crystal, space group, case, method, remark, cell volume per atom [Å^3/atom], observed
Ga2SiTe, "I-42d, no. 122", -, DFT-PBEsol, -, 25.8, -
orthorhombic TiPd martensite, -, ε_biax = -1.2% in the (100) plane, DFT-HSE06, -, 15.2, unstrained TiPd (Pm-3m): volume 16.08 Å³/atom (diffraction)
BeCdSn2Sb2As2, Fmm2, -, DFT-HSE06, -, 27.9, -
ScGa4N5, "I4/m, no. 87", -, GFN1-xTB (tight binding), -, 10.1, -
K2Na2HfTe4, "C222, no. 21", -, PET-OMat-S (machine-learned potential), -, 43.5, -
Ta2TiMoP4, "P3m1, no. 156", -, PET-MAD-S 1.6 (machine-learned potential), -, 15.2, -
zinc-blende CdS, F-43m, +2.4% uniaxial strain along [111], DFT (LDA), -, 24.3, unstrained CdS (F-43m): volume 24.81 Å³/atom (diffraction)
GaTaO4, "Cmmm, no. 65", under uniaxial strain of +3% in the [100] direction, PET-MAD-S 1.6 (machine-learned potential), -, 11.1, -
TaPd2, "Immm, no. 71", ε_biax = +2.4% in the (001) plane, optPBE-vdW, -, 16.5, unstrained TaPd2 (Immm): volume 15.36 Å³/atom (diffraction)
GeSnSe2, "P4/mmm, no. 123", -, DFT-PBEsol, -, 24.0, -
tilasite (CaMgAsO4F), -, -, DFT-HSE06, -, 12.3, volume 12.11 Å³/atom (diffraction)
B2 MnPd, Pm-3m, +2.4% biaxial strain in the (001) plane, DFT-HSE06, not the ground state, 15.7, unstrained MnPd (Pm-3m): volume 15.63 Å³/atom (diffraction)